First-principles data

According to AM05, ordered Ti₀.₅Hf₀.₅O₂ (space group Cmmm, #65) (in the SnHfO₄ lattice) has a theoretical VBM–CBM gap of 1.95 eV. Experiment gives Ti0.5Hf0.5O2 (orthorhombic, Pbcn) an optical gap of 3.42 eV (film, annealed, indirect allowed transition, XPS Hf:Ti 0.38:0.62, optical absorption).

According to PBE+D3(BJ), TaW2MoSe8 (space group Pmm2) (+2% biaxial strain in the (010) plane) has a unit-cell parameter a of 3.385 Å, a lattice constant b of 12.57 Å, a unit cell dimension c of 5.867 Å, a crystallographic density D_x of 8.490 g/cc, an average nearest-neighbour interatomic distance of 2.555 Å and a shortest Mo nearest-neighbour distance of 2.551 Å.

According to r2SCAN, δ-WN has a formation energy per atom of -0.16 eV atom⁻¹. When it is measured, the formation enthalpy is -24.5 kJ/mol (δ, WC-type, 298 K).

According to PBEsol, TiWO₅ (space group Pmc2₁, #26) (+1.5% [001]/[010] shear strain) (remark: doubtful: the cell may not be fully relaxed) has a hole effective mass (harmonic mean over directions) of 1.705 m_0.

According to MACE-MPA-0 (machine-learned potential), ordered Ge₀.₁₂₅Si₀.₈₇₅ (space group P4̄3m, #215) ([111] axis strained by +2%, remaining dimensions unchanged) (remark: without LO-TO splitting) has a highest optical phonon frequency at Γ of 402 1/cm.

According to SevenNet-0 (machine-learned potential), Rb₂SeCl₃I₃ (space group R3m, #160) (remark: doubtful: it relaxed to a cell whose proportions differ from the given one's by over 8%) has a formation energy per atom of -1.01 eV atom⁻¹.

At the LAK level, a 2D slab of ordered AlTe₀.₅Se₀.₅ shows a theoretical VBM–CBM gap of 2.30 eV.

At the PET-OMat-S (machine-learned potential) level, Au₃Ga (space group Pm3̄m, #221) shows a frequency of the lowest Γ-point optical mode (negative values denote imaginary frequencies) of 19.29 1/cm.

According to MS2, tetragonal perovskite BaTiO₃ (remark: doubtful: it includes the strain energy of another functional's geometry) has an energy per atom referenced to the Pm3̄m structure of -1.59 meV atom⁻¹.

At the LDA level, HfSi (space group P6₃/mmc, #194) (P = 6 GPa) shows a V/N of 18.3 A^3/atom. Experiment gives HfSi (Pnma) at ambient pressure a volume of 16.97 Å³/atom (diffraction).

According to PBEsol, ordered In₀.₅GaAl₀.₅O₃ (space group R3, #146) (-2.4% (0001) biaxial strain) has a total (electronic + ionic) dielectric constant of 12.9.

According to PBE+U, Pb2HfTiO6 (space group P4mm) has a hole effective mass (harmonic mean over directions) of 0.553 m_0 and an energy per atom referenced to the Amm2 structure of -4.37 meV atom⁻¹.

At the r2SCAN level, SrAlGe (space group P-6m2) (on the lattice of BaAlGe) (remark: without LO-TO splitting) shows a highest optical phonon frequency at Γ of 340 1/cm.

At the SevenNet-0+D3(BJ) (machine-learned potential) level, Lu₄P₂O₃ (space group P6̄m2, #187) shows a frequency of the lowest Γ-point optical mode (negative values denote imaginary frequencies) of -105.6 1/cm.

At the HSE06 level, Cd4SSe2Te (space group Pmm2) (+1% uniaxial strain along [010]) shows a theoretical VBM–CBM gap of 1.15 eV.

At the HSE06@PBE level, ZrSiC₂ (space group P6₃mc, #186) ([0001] axis strained uniaxially by -1.5%) shows a theoretical smallest direct gap of 1.690 eV.